Simulation summary

vdW-DF3-opt1 predicts that BiSCl in #156 has a softest optical mode frequency at q = 0 (negative if unstable) of 104.8 cm^-1.
DD-RSH-CAM predicts that CaAlGa3O7 in #1 has a calculated band gap Eg of 6.96 eV.
DFT-HSE06 gives K4NaAg3O4 in #121 a calculated band gap Eg of 1.58 eV.
HSE06+D3(BJ) predicts that beta-AuSe in #12 has a softest optical mode frequency at q = 0 (negative if unstable) of 55.95 cm^-1.
DFT (LDA) gives KLuO2 in #194 an E_f of -3.08 eV atom⁻¹.
PET-OMat-S (machine-learned potential) gives PdNiAs in #189 an E_f of -0.32 eV atom⁻¹.
DFT-PBEsol gives La2NiCu in #38 (lattice parameters set to La2PdCu values) a softest optical mode frequency at q = 0 (negative if unstable) of 65.01 cm^-1.
r2SCAN+D3(BJ)-ATM predicts that Na3InI2Cl4 in P-1 has an electron band mass of 0.71 m_e.
MACE-MPA-0 (machine-learned potential) predicts that Al5NAs4 in #44 has an E_f of -0.52 eV atom⁻¹.
HISS gives Cu2ZnSnSe4 in I-42m (-2% biaxial strain in the (110) plane) a mean atomic volume of 22.5 Å³/atom. Measurements on unstrained Cu2ZnSnSe4 (I-42m) find a volume of 22.93 Å³/atom (diffraction).
DFT-PBEsol gives LaLuAg2Cu2Zn6 in #44 a calculated band gap Eg of 0.00 eV.
DFT-r2SCAN gives SiGe3C6 in #8 an E_f of 0.87 eV atom⁻¹.
PBEsol+D3(BJ) predicts that CsCdP in #129 has a mean atomic volume of 26.7 Å³/atom.
optB86b-vdW gives TiV5Sb2 in #115 an E_f of -0.23 eV atom⁻¹.
rev-vdW-DF2 gives Lu2NiZn in Amm2 an E_f of -0.39 eV atom⁻¹.
DFT-HSE06 gives FePb2 in #136 (remark: not the ground state; doubtful: the cell isn't fully relaxed; without LO-TO splitting) an ω_max(Γ) of 221 cm^-1.